Compound & Space group & System & Theory & Remark & Result & observed \\
\hline
GeC & Ama2 & - & r2SCAN & - & crystal density 4.357 g cm⁻³; average nearest-neighbor distance 1.751 Å; unit-cell parameter a 2.788 Å; unit-cell parameter b 10.22 Å; lattice parameter c 9.059 Å; ⟨dNN⟩ for Ge 2.117 Å & - \\
CaBa2SeO6 & Fm-3m & - & r2SCAN & - & crystal density 5.892 g cm⁻³; average nearest-neighbor distance 2.082 Å; unit-cell parameter a 8.203 Å; mean distance between the calcium site and the 6 closest atoms 2.285 Å & - \\
trimanganese silicide (Mn3Si) & P63/mmc & - & PBEsol & not the ground state & crystal density 7.326 g cm⁻³; average nearest-neighbor distance 2.470 Å; unit-cell parameter a 4.997 Å; lattice parameter c 4.045 Å; mean distance between the silicon site and the 12 closest atoms 2.497 Å & Mn3Si (low temperature form, Fm-3m): density = 6.71 g/cm³ (pycnometry) \\
intermetallic ZrAu & P4/mmm & - & r2SCAN & doubtful: two programs disagree under PBEsol & crystal density 12.24 g cm⁻³ & - \\
intermetallic YPtZnAl2 & I4mm & - & r2SCAN & - & crystal density 7.266 g cm⁻³; average nearest-neighbor distance 2.613 Å; unit-cell parameter a 4.100 Å; lattice parameter c 10.97 Å; mean distance between the platinum site and the 5 closest atoms 2.489 Å & - \\
BaAgAu2Zn & I-4m2 & - & r2SCAN & - & crystal density 9.868 g cm⁻³; average nearest-neighbor distance 2.877 Å; unit-cell parameter a 4.480 Å; lattice parameter c 11.81 Å; mean distance between the silver site and the 4 closest atoms 2.732 Å & - \\
Mo3NbN4 (molybdenum niobium nitride) & I4/mmm & - & r2SCAN & - & crystal density 8.837 g cm⁻³; average nearest-neighbor distance 2.162 Å; unit-cell parameter a 4.350 Å; lattice parameter c 8.674 Å; mean distance between the molybdenum site and the 6 closest atoms 2.171 Å & - \\
Zn & Fm-3m & - & r2SCAN & - & crystal density 7.603 g cm⁻³; average nearest-neighbor distance 2.723 Å; unit-cell parameter a 3.851 Å; d_min(Zn–any atom) 2.723 Å & Zn (P63/mmc): density = 7130 kg/m³ (293 K) \\
ScZr3N (scandium zirconium nitride) & Pm-3m & - & r2SCAN & - & crystal density 5.799 g cm⁻³; average nearest-neighbor distance 2.473 Å; unit-cell parameter a 4.567 Å; mean distance between the nitrogen site and the 6 closest atoms 2.283 Å & - \\
GaAl4P5 (gallium aluminum phosphide) & Imm2 & - & r2SCAN & - & crystal density 2.693 g cm⁻³; average nearest-neighbor distance 2.369 Å; unit-cell parameter a 3.873 Å; unit-cell parameter b 19.35 Å; lattice parameter c 5.471 Å; mean distance between the phosphorus site and the 4 closest atoms 2.370 Å & - \\
Ga2InAlP3As & Cm & - & HSE06 & - & crystal density 4.190 g cm⁻³; average nearest-neighbor distance 2.400 Å; unit-cell parameter a 7.947 Å; unit-cell parameter b 7.958 Å; lattice parameter c 6.881 Å; lattice angle β of the conventional cell 125.1 deg & - \\
VAl3O4Cl4 & Fmm2 & - & r²SCAN+D3(BJ) & - & crystal density 3.086 g cm⁻³; average nearest-neighbor distance 2.017 Å; unit-cell parameter a 6.368 Å; unit-cell parameter b 7.293 Å; lattice parameter c 15.65 Å; mean distance between the aluminum site and the 4 closest atoms 1.915 Å & - \\
Ga8NP7 & P-4m2 & - & r2SCAN & - & crystal density 4.324 g cm⁻³; average nearest-neighbor distance 2.237 Å; unit-cell parameter a 7.553 Å; lattice parameter c 5.308 Å; d_avg (Ga site to first-shell neighbours) 2.280 Å & - \\
CdZnGaAl2 & I4mm & - & r2SCAN & - & crystal density 5.416 g cm⁻³; average nearest-neighbor distance 2.604 Å; unit-cell parameter a 4.012 Å; lattice parameter c 11.49 Å; mean distance between the cadmium site and the 16 closest atoms 3.297 Å & - \\
CaLa2CoNi & Pm & - & r2SCAN & - & crystal density 5.466 g cm⁻³; average nearest-neighbor distance 2.843 Å; average bond length from Ni to its 9 closest atoms 2.915 Å; average bond length from Co to its 9 closest atoms 2.898 Å & - \\
FeSi-type RuSi & P213 & -1.5% uniaxial strain along [001] & HSE06 & - & crystal density 8.390 g cm⁻³; average nearest-neighbor distance 2.360 Å; smallest first-neighbour distance of ruthenium 2.360 Å; maximum first-shell bond length around ruthenium 2.871 Å; average Poisson strain 0.518 % & unstrained RuSi (cubic, T^4, P213): density = 8.3 g/cm³ \\
CdHg2ZnTe4 (cadmium mercury zinc telluride) & Pm & - & r2SCAN & - & crystal density 6.732 g cm⁻³; average nearest-neighbor distance 2.747 Å; unit-cell parameter a 7.492 Å; unit-cell parameter b 4.547 Å; lattice parameter c 7.888 Å; lattice angle β of the conventional cell 90.04 deg & - \\
CdZnS2 & P3m1 & - & r2SCAN & - & crystal density 4.484 g cm⁻³; average nearest-neighbor distance 2.409 Å; unit-cell parameter a 3.964 Å; lattice parameter c 19.75 Å; mean distance between the sulfur site and the 4 closest atoms 2.445 Å & - \\
WCrCl2F4 & C2/m & - & PBEsol & - & crystal density 4.305 g cm⁻³; average nearest-neighbor distance 2.052 Å; unit-cell parameter a 11.05 Å; unit-cell parameter b 5.592 Å; lattice parameter c 5.481 Å; lattice angle β of the conventional cell 119.3 deg & - \\
intermetallic ScCu2In3 & P6/mmm & - & r2SCAN & - & crystal density 7.228 g cm⁻³; average nearest-neighbor distance 2.771 Å; unit-cell parameter a 5.727 Å; lattice parameter c 4.178 Å; mean distance between the indium site and the 8 closest atoms 2.764 Å & - \\
KNaO (potassium sodium oxide) & Cmce & - & HSE06 & - & crystal density 2.179 g cm⁻³; average nearest-neighbor distance 2.361 Å; unit-cell parameter a 8.751 Å; unit-cell parameter b 6.667 Å; lattice parameter c 8.162 Å; mean distance between the sodium site and the 3 closest atoms 2.261 Å & - \\
KNbSe2 (potassium niobium selenide) & P63/mmc & - & r2SCAN & - & crystal density 5.247 g cm⁻³; average nearest-neighbor distance 2.783 Å; unit-cell parameter a 3.612 Å; lattice parameter c 16.24 Å; mean distance between the selenium site and the 3 closest atoms 2.642 Å & a = 3.48, c = 17.04 Å (diffraction) \\
Cs2FrI3Cl6 & C2/m & - & r2SCAN & - & crystal density 4.077 g cm⁻³; average nearest-neighbor distance 2.841 Å; unit-cell parameter a 17.06 Å; unit-cell parameter b 6.384 Å; lattice parameter c 8.466 Å; lattice angle β of the conventional cell 107.0 deg & - \\
CsCl-type ZnLa & Pm-3m & - & r2SCAN & - & crystal density 6.416 g cm⁻³; average nearest-neighbor distance 3.250 Å; unit-cell parameter a 3.753 Å; mean distance between the lanthanum site and the 8 closest atoms 3.250 Å & a = 3.76 Å (diffraction) \\